DFT results

Ag₂S₂Sr (I4/mmm) | r2SCAN (remark: without LO-TO splitting) | highest optical phonon frequency at Γ: 274 cm-1
CCaRu (P4/nmm) | PET-OMat-S (machine-learned potential) (remark: without LO-TO splitting) | highest optical phonon frequency at Γ: 481 cm-1
NiMn2TiO6 (R3) | r2SCAN (remark: without LO-TO splitting) | highest optical phonon frequency at Γ: 659 cm-1
KN3 (R-3m) | PBEsol (remark: without LO-TO splitting) | highest optical phonon frequency at Γ: 2205 cm-1; vs experiment: KN3 (I4/mcm): highest zone-centre phonon = 2030 cm⁻¹ (powder, IR spectroscopy)
Cu₂Ga₂La (P4/nmm) | PBEsol (remark: without LO-TO splitting) | highest optical phonon frequency at Γ: 218 cm-1
Pt5CuAl4 (P4/mmm) | PBEsol (remark: without LO-TO splitting) | highest optical phonon frequency at Γ: 365 cm-1
GaLaRu₂ (Cmcm) | PET-MAD-S 1.6 (machine-learned potential) (remark: doubtful: it relaxed to a cell whose proportions differ from the given one's by over 8%; without LO-TO splitting) | highest optical phonon frequency at Γ: 282 cm-1
IrPb2 (Fm-3m) | PET-MAD-S 1.6 (machine-learned potential) (remark: without LO-TO splitting) | highest optical phonon frequency at Γ: 114 cm-1